Simulation summary

HfZrAs2P2 (Pm), -1.2% uniaxial strain along [100] | SCAN | density of states within about 0.4 eV of the Fermi level: 0.158 states/eV per atom
hcp Pt (P6₃/mmc) | MEAM (force field) | volume: 15.0 Å³/atom [measured: Pt (Fm-3m): volume = 15.09 Å³/atom (diffraction)]
SrIn₂SbP (P6₃mc) | DFT (PBE) | lattice constant a: 4.386 Å | lattice constant c: 18.62 Å | density: 5.032 g/cm³ | mean distance to the nearest neighbour: 2.863 Å | shortest distance from Sb to its first shell of neighbours: 2.845 Å | longest distance from Sb to its first shell of neighbours: 2.845 Å
MoFeB8 (C2/m), -2.25% uniaxial strain along [010] | MACE-MPA-0 (machine-learned potential) | volume: 7.8 Å³/atom
GaZn (P4/mmm) | DFT (PBE) (remark: doubtful) | mean Fermi velocity: 13.37 10⁵ m/s
NbSe2, sheet, +2.4% biaxial strain in its plane | RPBE | density of states within about 0.2 eV of the Fermi level: 1.000 states/eV per atom | energy relative to the unstrained cell: 13.97 meV/atom | mean in-plane stress, positive in tension: 2.455 N/m
TiNbAlC (P6̄m2), +3% axial strain along [0001] at fixed cross-section | DFT (PBEsol) (remark: without LO-TO splitting) | highest zone-center phonon: 649 cm-1
FeNiO₂ (P4/mmm) | MACE-MPA-0 (machine-learned potential) | shear modulus (Hill average): 69.65 GPa | Young's modulus (Hill average): 187.0 GPa | elastic constant C11: 291.4 GPa | elastic constant C12: 140.3 GPa | elastic constant C13: 159.6 GPa | elastic constant C33: 275.8 GPa
L10 MnGa (P4/mmm) | r2SCAN meta-GGA | volume: 13.6 Å³/atom
KTaO3 (Pm-3m) | rSCAN | formation energy: -2.96 eV/atom [measured: formation enthalpy = -1408 kJ/mol (perovskite, powder, calorimetry)]
BiSbSe₃ (C2) | DFT (PBE) | computed smallest direct gap: 0.964 eV
Co₃Pt₃Al₂ (Fmmm), ferromagnetic configuration | DFT-LDA | density of states within about 0.4 eV of the Fermi level: 1.140 states/eV per atom | spin polarisation near the Fermi level: -57.43 % | largest spin moment on one atom: 1.409 μB
Cu₂ZnHfSe₄ (I4̄), uniaxially strained by -1% along [001] | DFT (PBEsol) | mean transverse strain: 0.426 %
L10 PtPd, under biaxial strain of +1.5% in the (001) plane, other dimensions fixed | DFT (PBE) | lowest optical phonon at the zone centre (negative if imaginary): 133.0 cm⁻¹
WMoS₃Se (P3m1), under biaxial strain of -0.75% in the (0001) plane | PBE+D3(BJ) | lattice constant a: 3.157 Å | lattice constant c: 12.28 Å | density: 7.128 g/cm³ | mean distance to the nearest neighbour: 2.421 Å | shortest distance from S to its first shell of neighbours: 2.401 Å | longest distance from S to its first shell of neighbours: 2.402 Å
RbAu₃Se₂ (P3̄m1) | DFT (PBE) | computed smallest direct gap: 2.012 eV